First-principles data

[HISS] Fe2P-type Pd2Ge: V/N = 14.8 A^3/atom
[DFT-PBEsol] LaAlS2 (space group P21/m, no. 11): V/N = 20.7 A^3/atom
[DFT-PBEsol] Sr5MgO6 (space group C2/m), +3% biaxial strain in the (100) plane, other dimensions held: calculated Eg (direct) = 3.137 eV
[HLE17] RbSnP (space group R3m, no. 160), keeping the KSnP lattice: calculated Eg (direct) = 1.261 eV
[DFT-PBEsol] CsB2NbO6 (space group R-3m, no. 166): calculated Eg (direct) = 2.217 eV
[TASK] Ag2TiF6 (space group P-31m) (remark: doubtful): CBM effective mass = 6.30 m_0
[DFT-HSE06] BiLuO3 (space group R3c, no. 161): calculated band gap = 4.25 eV
[r2SCAN+SOC] Hf4C2AsSe (space group P-6m2, no. 187): V/N = 15.8 A^3/atom
[DFT-HSE06] BaAl2SiSe6 (space group P1), +1.2% biaxial strain in the (010) plane (remark: without LO-TO splitting): highest optical phonon frequency at Γ = 447 cm-1
[BLYP] Hf6N2O (space group P-31m, no. 162), keeping the Ti6N2O lattice: density of states within about 0.2 eV of the Fermi energy = 0.629 states/eV per atom
[DFT (LDA)] In3Ga2N4As (space group R3m, no. 160), uniaxial [0001] strain of +0.75%: density of states within about 0.2 eV of the Fermi energy = 0.038 states/eV per atom
[DFT-r2SCAN] Na2LaBiTeS3 (space group Pm): highest Γ-point phonon frequency of the simulation cell = 247.6 cm-1, mixing energy relative to Na2LaBiTe4 and Na2LaBiS4 in the P2/m structure = 10.47 meV/atom
[HSE06+D3] ZrS3 (space group P21/m, no. 11), uniaxial [100] strain of +1%: length of lattice vector a = 5.175 Å, b lattice parameter = 3.616 Å, lattice parameter c = 9.146 Å, theoretical density = 3.662 g cm⁻³, average nearest-neighbor distance ⟨dNN⟩ = 2.320 Å, minimum first-shell distance around Zr = 2.593 Å; vs expt.: ZrS3 (P21/m): a = 5.12, b = 3.62, c = 8.98 Å (powder X-ray diffraction, on the paper's own axes); unstrained ZrS3 (P21/m): density = 3.82 g/cm³
[rVV10] GeZr2S3Se3 (space group P3m1, no. 156): bulk modulus B0 = 37 GPa
[rVV10] VTe2 (space group P-3m1, no. 164), keeping the SnTe2 lattice: density of states within about 0.2 eV of the Fermi energy = 1.778 states/eV per atom, mean Fermi speed = 1.922 10⁵ m/s, spin polarization near EF = 68.62 %, largest atomic spin magnetic moment = 1.996 Bohr magnetons
[DFT-PBEsol] NbIrZn (space group P-6m2): θD^el = 309.6 K
[DFT-r2SCAN] AlB2-type ScZn2: formation energy from the elements = -0.42 eV per atom
[DFT-r2SCAN] Mg2RuAl (space group P63/mmc, no. 194): formation energy from the elements = -0.22 eV per atom
[HSE06+BSE] ordered Ba0.25Sr0.75O (space group Pm-3m, no. 221), pressurized to 6 GPa: 589 nm refractive index with excitonic contributions included = 2.021
[PET-OMat-S (machine-learned potential)] MgCdGe2Bi3As (space group P1, no. 1): bulk modulus B0 = 33 GPa
[DFT-PBEsol] Ti4Ta4CrMo (space group P-1, no. 2), (001) biaxial strain, ε = -3.6%: density of states within about 0.2 eV of the Fermi energy = 1.302 states/eV per atom, E(ε) − E(0) = 36.10 meV/atom, average of the two in-plane principal stresses (tension taken as positive) = -9.941 GPa
[r2SCAN+SOC] ordered InP0.75Sb0.25 (space group I-42m, no. 121) (remark: doubtful: it includes the strain energy of another functional's geometry): formation energy from the elements = -0.32 eV per atom
[MACE-MPA-0 (machine-learned potential)] Sr3TiAl2O9 (space group P-3m1, no. 164), (0001) biaxial strain, ε = +0.5%: V/N = 11.7 A^3/atom
[DFT-PBEsol] ordered Mg0.5Hg0.5SiAs2 (space group I-4, no. 82): V/N = 23.6 A^3/atom
[DFT-r2SCAN] Sc3As2S (space group Immm, no. 71): formation energy from the elements = -1.83 eV per atom
[HSE12s] PbCdZn6Se8 (space group P-42m): calculated band gap = 1.09 eV
[DFT-HSE06] Cu3Sc3SiSe8 (space group P-4, no. 81), (001) biaxial strain, ε = -3.6%: calculated band gap = 2.21 eV
[DFT-PBEsol] NbZr2C (space group Cmcm, no. 63), ε_biax = +3% in the (010) plane, all other strains zero: minimum optical phonon frequency ω_min at the Γ point (imaginary modes negative) = 43.21 cm-1
[PET-OMat-S (machine-learned potential)] La6InAgZn4 (space group I4/mmm), +2.4% uniaxial strain along [001], other dimensions held (remark: without LO-TO splitting): highest optical phonon frequency at Γ = 120 cm-1
[DFT-r2SCAN] Li2CdSiSe2STe (space group Cm): mean high-frequency relative permittivity = 5.410, isotropically averaged refractive index n(λ → ∞) = 2.326
[PBEsol on HSE06 bands + spin-orbit coupling] ScGaAlN3 (space group P3m1, no. 156): hole drift mobility μp (⊥ c, T = 300 K) = 34.84 cm²/Vs, hole drift mobility μp (∥ c, T = 300 K) = 243.4 cm²/Vs, 300 K average hole mobility in the plane of the applied strain = 34.84 cm²/Vs, μh,⊥ (⊥ to strained plane, T = 300 K) = 243.4 cm²/Vs
[rVV10] Y3N2 (space group R-3m, no. 166): V/N = 18.8 A^3/atom